DFT results

Compound & Symmetry & System & Method & Remark & Result & measured \\
\hline
BOS & P1 & hole transport & r²SCAN + SOC & The undoped crystal's own electrons and holes change the coefficient by 10 μV/K or more up to 10¹⁸ per cm³ at 900 K, and the second set's often at heavier doping and lower temperature too. Those values hang on the gap, and on giving electrons and holes the same relaxation time. r2SCAN usually makes a gap too narrow. HSE06 gives these bands a gap of 2.17 eV & 900 K Seebeck coefficient when doped to 1e+18 carriers per cubic centimeter 632 μV K⁻¹; 900 K Seebeck coefficient when doped to 1e+19 carriers per cubic centimeter 446 μV K⁻¹; 900 K Seebeck coefficient when doped to 1e+20 carriers per cubic centimeter 254 μV K⁻¹; 900 K Seebeck coefficient when doped to 1e+21 carriers per cubic centimeter 99 μV K⁻¹ & - \\
LaAu & Pnma & - & r²SCAN & - & highest phonon frequency ω_max 122 cm^-1; phonon band center 78 cm^-1; first-moment Debye temperature 150 K; largest phonon band gap 0 cm^-1; zero-point energy 14.5 meV/atom; constant-volume specific heat capacity at 298 K 0.147 kJ/(kg K) & - \\
NaI·2H₂O & P-1 & free carriers (electrons) & r²SCAN + SOC & - & maximum PF/τ at 300 K 2.6 ×10¹⁰ W/(m K² s); maximum PF/τ at 600 K 7.1 ×10¹⁰ W/(m K² s); maximum PF/τ at 900 K 13 ×10¹⁰ W/(m K² s) & - \\
Cs₂Al₂Si₃O₁₀ & Fdd2 & - & r²SCAN & - & maximum Pockels coefficient r_max 0.86 pm/V; largest product of the cubed refractive index and the Pockels coefficient 3.25 pm/V; max. EO figure of merit n³r/εr (εr parallel to the field) 0.51 pm/V & - \\
TiTaB₂ & Amm2 & - & r²SCAN & - & electrical resistivity at 300 K 12.0 μΩ·cm & - \\
Sc₂Te₃ & C2/m & - & r²SCAN+rVV10 & - & V/N 29.7 A^3/atom & Sc2Te3 (Fddd): volume = 29.41 Å³/atom (298 K, diffraction) \\
tetragonal PdS & - & - & r²SCAN & - & one-dimensional rms displacement of Pd atoms at 0 K 0.036 Å; one-dimensional rms displacement of S atoms at 0 K 0.045 Å & - \\
Hf₃O₃N₂ & Cm & - & r²SCAN & - & total (electronic + ionic) dielectric constant 16.9 & - \\